crystal, space group, method, result, experimental value
Hf₃S₅Se, R3, DFT (LDA), theoretical E_g^dir 1.250 eV, "Hf3S5Se (alloy, P-3m1): band gap = 1.73 eV (300 K, optical absorption edge)"
Sn₃Ge₃S₄Te₂, Cm, PET-OMAD-S (machine-learned potential), K_0 38 GPa, -